First-principles data

## WMo2ReS8 (tungsten molybdenum rhenium sulfide) (P3m1), +4.5% [1-100]/[11-20] shear strain
GFN1-xTB (tight binding) results
DOS within ~0.4 eV of EF: 0.280 states/eV per atom

## SnSSe (Cc), uniaxial strain ε = -1.6% along [010]
PBE0 results
calculated energy band gap: 3.16 eV
experimental value: SnSSe (alloy, P-3m1): band gap 1.59 eV (nanostructure, diffuse reflectance)